compound & symmetry & case & method & remark & result & experimental value \\
\hline
TaP & I4$_1$md & Sc$_\text{Ta}$, 1 in 18 & DFT (r2SCAN) & - & calculated energy of the lowest unoccupied state relative to the highest occupied state 0.000 eV & - \\
Ca$_2$RhPt$_3$Si$_4$ & C222 & - & hybrid DFT (HSE06) & - & density of states within about 0.4 eV of the Fermi energy 0.284 states/eV per atom & - \\
(100)-oriented SrMg$_2$SnSi surface & I4mm & 6.9 Å film & hybrid DFT (HSE06) & - & calculated energy gap 0.00 eV & - \\
Ba$_2$IrO$_4$ & I4/mmm & - & DFT (r2SCAN) & - & cell volume per atom 15.4 Å3/atom & - \\
NaYO2 & C2/c & neutral Na vacancy (site 2 of 2), 32-atom cell, from the pure elements & DFT (PBEsol) & - & E$_f$ 3.94 eV & - \\
W$_4$MoO$_{12}$ & I4/mmm & O$_\text{i}^{×}$, 34-atom cell & r2SCAN+D3(BJ) & doubtful & net spin magnetisation per cell 3 μB & - \\
(001)-oriented Rb$_2$VSe$_5$ surface & C2 & 14.8 Å film & HISS & not the ground state; doubtful: this k-mesh is coarse for a metal & electron affinity χ 4.32 eV & - \\
MgLaIr$_2$Ge$_2$ & P$\bar{3}$m1 & - & DFT (r2SCAN) & - & density of states within about 0.4 eV of the Fermi energy 0.452 states/eV per atom & - \\
Ag$_{12}$InAl$_3$ & P4/mmm & V$_\text{Ag}^{×}$ (site 4 of 5), 32-atom cell & DFT (PBEsol) & - & density of states within about 0.4 eV of the Fermi energy 0.326 states/eV per atom & - \\
wurtz-stannite Cu$_2$HgSiS$_4$ & - & Te$_\text{S}$ (site 3 of 3), 1 in 16 & DFT (PBEsol) & - & calculated max. energy gap near E$_F$ 0.505 eV; calculated energy of the lowest unoccupied state relative to the highest occupied state 0.505 eV & - \\
LaIrRhSb$_2$ & P4/nmm & V$_\text{Sb}^{×}$ (4-fold site), 30-atom cell & DFT (PBEsol) & - & density of states within about 0.4 eV of the Fermi energy 0.673 states/eV per atom & - \\
(10$\bar{1}$0)-oriented BaCu$_2$Al surface & P6$_3$/mmc & 11.1 Å film & HSEsol & - & work function 2.70 eV & - \\
Hf3Zr2Nb2N7 & R3m & - & SevenNet-l3i5 (machine-learned potential) & - & ΔE$_f$ -1.53 eV per atom & - \\
CsVO3 & Pbcm & (010) surface, 18.2 Å film & DFT (PBEsol) & - & surface energy γ 0.16 J m⁻² & - \\
MgZn$_5$SSe$_5$ & Cm & Ga$_\text{Zn}$ (site 1 of 5), 1 in 15 & DFT (PBEsol) & doubtful & energy of substitution 1.27 eV & - \\
CaF2 & Fm-3m & (311) surface, 9.8 Å film & hybrid DFT (HSE06) & - & calculated E$_g$ (direct) 7.736 eV & bulk CaF2 (Fm-3m): smallest direct gap 12.1 eV (far-UV reflectance) \\
ilmenite-type LiNbO3 & R-3 & Rh substituting for Nb, 1 in 8 & DFT (r2SCAN) & - & calculated max. energy gap near E$_F$ 1.929 eV; calculated energy of the lowest unoccupied state relative to the highest occupied state 0.321 eV & undoped LiNbO3 (R3c): optical gap 3.8 eV (optical absorption) \\
zhangpeishanite (BaFCl) & - & (100)-oriented surface, 10.9 Å film & DFT (PBEsol) & - & electron affinity χ 1.09 eV & - \\
HfZr$_3$Se$_8$ & R$\bar{3}$m & Li$_\text{i}^{×}$, 24-atom cell, from the pure elements & r2SCAN+D3(BJ) & - & E$_f$ -1.89 eV & - \\
(101)-oriented SrMgZn surface & P4/nmm & 7.9 Å film & DFT (PBEsol) & - & work function 3.41 eV & - \\
Ba$_6$Se$_5$ & C2/m & - & PET-OMAD-S (machine-learned potential) & - & ΔE$_f$ -1.81 eV per atom & - \\
Ir2RhAl8 & - & (001) film, about 11 Å thick (on the ordered crystal's own axes), with Ga for the outermost Al & DFT (PBEsol) & - & density of states within about 0.2 eV of the Fermi energy 0.247 states/eV per atom & - \\
YPt$_4$Ge & - & slab model of the (001) surface, about 14 Å thick (on the ordered crystal's own axes), with Sc for the outermost Y & DFT (PBEsol) & - & work function 4.34 eV & - \\
enargite Cu$_3$AsS$_4$ & - & - & DFT (LDA) & - & calculated max. energy gap near E$_F$ 0.866 eV; calculated energy of the lowest unoccupied state relative to the highest occupied state 0.052 eV & band gap 1.24 eV \\
Sc$_3$ZnAl$_3$Ge$_2$ & P31m & Sn$_\text{Ge}$, 1 in 6 & r2SCAN+SOC & - & density of states within about 0.4 eV of the Fermi energy 0.435 states/eV per atom & - \\
La$_2$SeS$_3$ & Pc & - & DFT (r2SCAN) & - & cell volume per atom 23.9 Å3/atom & - \\
(110)-oriented MnFeCoPd surface & P4mm & 3.8 Å film & hybrid DFT (HSE06) & - & calculated energy gap 0.00 eV & - \\
NbWTe4 & P-3m1 & neutral Te vacancy (site 4 of 4), 48-atom cell & rVV10 & doubtful: the cells may differ in a second way, such as a distortion that only some of them made, so their differences needn't come from the stated change & density of states within about 0.4 eV of the Fermi energy 0.388 states/eV per atom & - \\
AgAuPdSn & P3m1 & - & SevenNet-0 (machine-learned potential) & without LO-TO splitting & top zone-centre optical mode 177 cm-1 & - \\
(100)-oriented Ba$_5$SSe$_4$ surface & Immm & 9.2 Å film & LAK & - & calculated energy gap 2.41 eV & - \\
YInSe$_3$ & P3m1 & V$_\text{Se}^{×}$ (next to 1 In), 35-atom cell & HSE06+D3(BJ) & - & calculated max. energy gap near E$_F$ 1.855 eV; calculated energy of the lowest unoccupied state relative to the highest occupied state 1.855 eV & - \\
W$_3$VS$_7$Se & P3m1 & v$_\text{S}^{×}$ (site 6 of 7), 36-atom cell & rVV10 & - & density of states within about 0.4 eV of the Fermi energy 0.191 states/eV per atom; near-E$_F$ spin polarization -27.99 %; net spin magnetisation per cell 2.477 μB; largest local spin magnetic moment μ$_{spin}$ 0.758 μB & - \\